Calculated properties

stannite-type Cu₂HgSiTe₄, uniaxial [100] strain of -2% by PET-MAD-S 1.6 (machine-learned potential) => volume per atom 28.0 A^3/atom
MnFe3Ga4 in P4/mmm by LDA => volume per atom 11.4 A^3/atom
triclinic AlGa₃Si₄O₁₄ in No. 1 by SevenNet-0 (machine-learned potential) => volume per atom 11.3 A^3/atom
tetragonal PtAlIn in No. 129 by PBEsol => volume per atom 19.2 A^3/atom
Au2GaAl2 in Cmc21 by HSEsol => volume per atom 17.3 A^3/atom
orthorhombic PtSeO₄ in No. 63 by r2SCAN+rVV10 => volume per atom 11.7 A^3/atom
triclinic Ag₄Tl₄S₆TeSe in No. 1, uniaxial [001] strain of +3.6% by SevenNet-0 (machine-learned potential) => volume per atom 28.0 A^3/atom
orthorhombic V₂Pd in No. 69 by BEEF-vdW => volume per atom 14.2 A^3/atom
tetragonal Ag₆GeSO₈ in No. 141 by PBEsol => volume per atom 13.5 A^3/atom [lab value: volume 14.42 Å³/atom (diffraction)]
tetragonal molybdenum digermanide by PBEsol => volume per atom 14.8 A^3/atom [lab value: MoGe2 (Pnma): volume 15.65 Å³/atom (diffraction)]
trigonal GaAl₂P₃ in No. 156, uniaxial [0001] strain of +0.8% by PBEsol => volume per atom 20.4 A^3/atom
monoclinic Pd₈Sn₃ in No. 12, uniaxial [100] strain of +1.5% by r2SCAN => volume per atom 16.3 A^3/atom
monoclinic ordered InAs₀.₅P₀.₅ in No. 8 by GFN1-xTB (tight binding) => volume per atom 27.2 A^3/atom
trigonal Ta₄V₆GeSi in No. 164, +2% (0001) biaxial strain by PBEsol => volume per atom 14.8 A^3/atom
monoclinic Ca₄Mg₂As₂BiSb in No. 8, uniaxial [001] strain of +1% by SevenNet-0 (machine-learned potential) => volume per atom 28.8 A^3/atom
rhombohedral Hg₄ZnSe₂Te₃ in No. 160 by SevenNet-0 (machine-learned potential) => volume per atom 32.8 A^3/atom
Fe5GaIn2 in P4/mmm, at 20 GPa by PBEsol (remark: doubtful: it relaxed to a cell whose proportions differ from the given one's by over 8%) => volume per atom 12.0 A^3/atom
ZrNb2CrC4 in R3m by PBEsol => volume per atom 10.7 A^3/atom
trigonal Cd₂Mg₄Se₃Te₃ in No. 156 by PBEsol => volume per atom 30.1 A^3/atom
tetragonal RbMnSb in No. 129 by PBEsol (remark: not the ground state) => volume per atom 30.4 A^3/atom [lab value: volume 31.60 Å³/atom (diffraction)]
orthorhombic WPt₅ in No. 38 by PBEsol => volume per atom 15.1 A^3/atom
tetragonal ThCuPO in No. 129, +2% (110) biaxial strain by GAM => volume per atom 16.1 A^3/atom
tetragonal HoBi₂O₄I in No. 123 by PBEsol => volume per atom 18.0 A^3/atom [lab value: volume 18.15 Å³/atom (diffraction)]
rhombohedral Ge₂MnTe₄ in No. 166 by r2SCAN+rVV10 => volume per atom 27.2 A^3/atom